Calculated properties

Crystal, Symmetry, Theory, Result, lab value
Co3 Lu1, R-3m, revPBE, site-resolved spin magnetic moment of Lu 0.18 μB; site-resolved spin magnetic moment of Co 1.57 μB, -
cubic Laves phase LuFe2, -, AM05, site-resolved spin magnetic moment of Lu 0.20 μB; site-resolved spin magnetic moment of Fe 1.62 μB, "ordered moment = 1.67 μB (for Fe, polarized neutron scattering)"
Lu, P63/mmc, AM05, site-resolved spin magnetic moment of Lu 0.00 μB, -